Benchmark for rhombohedral beta-CuCNS

Lattice constant c: lab: 16.453 Å (β, 3R, single crystal, X-ray diffraction); 16.449 Å (3-layer polytype, powder X-ray diffraction) | calculated: r2SCAN 16.38 Å; PBEsol 16.3 Å
Highest zone-center phonon (calculated without LO-TO splitting): lab: 2173 cm⁻¹ (3-layer polytype, powder, Raman) | calculated: PET-OMAD-S (machine-learned potential) 2179 cm⁻¹; PBEsol 2191 cm⁻¹; r2SCAN 2200 cm⁻¹; r²SCAN+rVV10 2197 cm⁻¹; r²SCAN+D4 2203 cm⁻¹
Lattice constant a: lab: 3.857 Å (3-layer polytype, powder X-ray diffraction) | calculated: PBEsol 3.761 Å; r2SCAN 3.786 Å
Band gap: lab: 3.6 eV (optical gap, β, p-type, absorption edge at 345 nm, diffuse reflectance) | calculated: PBE0 4.15 eV; BLYP 2.38 eV; WC 2.14 eV; PBEsol 2.08 eV; GW (G0W0@PBE) 3.20 eV; HSE06 3.40 eV; PBE+D3 2.11 eV; MS2 2.38 eV; GW (G0W0@HSE06) 3.73 eV; PBEsol0 4.09 eV; LDA 1.95 eV; SCAN 2.37 eV; r2SCAN 2.39 eV; DD-r²SCANH with spin-orbit coupling 3.88 eV